DFT results

RPBE run on delafossite CuInO2 [R-3m] (remark: doubtful: the gap is so narrow that the bands may be crossed or inverted) finished: calculated minimum direct energy gap = 0.454 eV
HSE06@PBE run on ZnTe [P63mc], (0001)-plane biaxial strain: +1% finished: calculated minimum direct energy gap = 2.085 eV [observed: unstrained ZnTe (F-43m): band gap 2.26 eV (bulk)]
GW (G0W0 from PBE) run on AlInScN3 [I4mm] finished: calculated minimum direct energy gap = 2.094 eV
r2SCANh run on CuY2RbS4 [Cmcm] finished: calculated minimum direct energy gap = 1.940 eV
r2SCAN run on In3ScAl2N6 [C2] finished: calculated minimum direct energy gap = 2.534 eV
B3LYP run on ZnCd3Te2Se2 [Cmm2], +1.5% uniaxial deformation along [010], cell otherwise fixed finished: calculated minimum direct energy gap = 1.819 eV
HSE03 run on ordered In0.75Al0.25As [P3m1] finished: calculated minimum direct energy gap = 0.457 eV
HSE06 run on raspite (PbWO4) [P21/c], +1% uniaxial strain along [100], other dimensions held finished: calculated minimum direct energy gap = 3.699 eV [observed: unstrained PbWO4 (P21/c): optical gap 3.75 eV (6 K, exciton band from reflectance with Kramers-Kronig analysis)]
LDA run on scheelite-type KO4I finished: calculated minimum direct energy gap = 1.747 eV
PBE run on Mg2SSe [P-4m2] finished: calculated minimum direct energy gap = 2.765 eV
LDA run on M'-type TaYO4 finished: calculated minimum direct energy gap = 4.287 eV [observed: TaYO4 (C2/c): band gap 5.0 eV (transmittance)]
HSE06 run on AlSrGeH [P3m1] finished: calculated minimum direct energy gap = 1.779 eV